{"formula": "TiWCu2Rh2", "sg": "Imm2", "xc": "PET-OMat-S (machine-learned potential)", "atomic volume [Å³ per atom]": 14}
{"formula": "Al₂NP", "sg": "R3m", "case": "+0.8% biaxial strain in the (10-10) plane", "xc": "rev-vdW-DF2", "atomic volume [Å³ per atom]": 15}
{"formula": "TiAlCu₃", "sg": "R3m", "case": "R3m order with 57% unlike pairs", "xc": "EAM (force field)", "atomic volume [Å³ per atom]": 14}
{"formula": "SnPtSe4", "sg": "C2/m", "xc": "vdW-DF2", "atomic volume [Å³ per atom]": 28}
{"formula": "Fe7Co", "sg": "Fm-3m", "xc": "r2SCAN", "atomic volume [Å³ per atom]": 12}
{"formula": "scheelite-type BaWO4", "sg": "I41/a", "case": "started as I41/a", "xc": "PET-OMAD-S (machine-learned potential)", "atomic volume [Å³ per atom]": 17}
{"formula": "Mo₄IrRhCu₂", "sg": "P4/mmm", "xc": "r2SCAN", "atomic volume [Å³ per atom]": 14}
{"formula": "scrutinyite-type SnO₂", "case": "+1.2% uniaxial strain along [001]", "experimental value": "unstrained SnO2 (P42/mnm): volume = 11.92 Å³/atom (diffraction)", "xc": "HSE06", "atomic volume [Å³ per atom]": 12}
{"formula": "CClF₃", "sg": "Cmc2₁", "xc": "rVV10", "atomic volume [Å³ per atom]": 16}
{"formula": "MnGa₂", "sg": "I4/mmm", "xc": "LDA", "atomic volume [Å³ per atom]": 13}
{"formula": "Ag₄Ga₄S₆TeSe", "sg": "P1", "xc": "r2SCAN", "atomic volume [Å³ per atom]": 23}
{"formula": "Hf2NiSi2", "sg": "C2/m", "xc": "PBEsol", "atomic volume [Å³ per atom]": 15}
{"formula": "InGaAl3Sb5", "sg": "R3m", "case": "-1.5% biaxial strain in the (0001) plane", "xc": "PBEsol", "atomic volume [Å³ per atom]": 30}
{"formula": "GeAs₂Te₄", "sg": "R-3m", "case": "R-3m order with 40% unlike pairs", "xc": "r2SCAN+rVV10", "atomic volume [Å³ per atom]": 28}
{"formula": "Hf₂CSe", "sg": "P6₃/mmc", "case": "+0.8% biaxial strain in the (0001) plane", "xc": "r2SCAN", "atomic volume [Å³ per atom]": 16}
{"formula": "LaPtAl", "sg": "C2/m", "xc": "PBEsol", "atomic volume [Å³ per atom]": 23}
{"formula": "Nb₃Se₂Te₄", "sg": "P-6m2", "xc": "vdW-DF3-opt2", "atomic volume [Å³ per atom]": 26}
{"formula": "Pt5CuP", "sg": "P4/mmm", "case": "+1.2% uniaxial strain along [100]", "xc": "r2SCAN", "atomic volume [Å³ per atom]": 15}
{"formula": "CsTlCu2Cl4", "sg": "I222", "xc": "PBEsol", "atomic volume [Å³ per atom]": 30}
{"formula": "CaPdO₃", "sg": "P6₃mc", "xc": "PBEsol", "atomic volume [Å³ per atom]": 13}
{"formula": "Pb₂SnSiP₄", "sg": "I-4", "xc": "SOGGA11", "remark": "doubtful: it relaxed to a cell whose proportions differ from the given one's by over 8%", "atomic volume [Å³ per atom]": 23}
{"formula": "CdPbAs₂", "sg": "Amm2", "xc": "PET-OMAD-S (machine-learned potential)", "atomic volume [Å³ per atom]": 30}
{"formula": "MnGaAl3", "sg": "Imma", "case": "spins ferromagnetic", "xc": "PBEsol", "atomic volume [Å³ per atom]": 15}
{"formula": "Cu₂InAlO₄", "sg": "P2/m", "xc": "MACE-MPA-0 (machine-learned potential)", "atomic volume [Å³ per atom]": 12}